Within DFT (PBE), O3-type NaCoO2 is found to have a lattice constant a of 2.933 Å, a lattice constant c of 15.60 Å, a density of 4.883 g/cm³, a mean distance to the nearest neighbour of 2.053 Å and a shortest distance from Co to another atom of 1.957 Å. Experiment gives it a = 2.886, c = 15.587 Å (O3-type layered, 300 K, hexagonal setting, synchrotron powder XRD). PbGeSSe (Pmc21) (-1.5% biaxial strain in the (010) plane) was studied in GW (G₀W₀@PBE), where its calculated band gap equals 0.81 eV.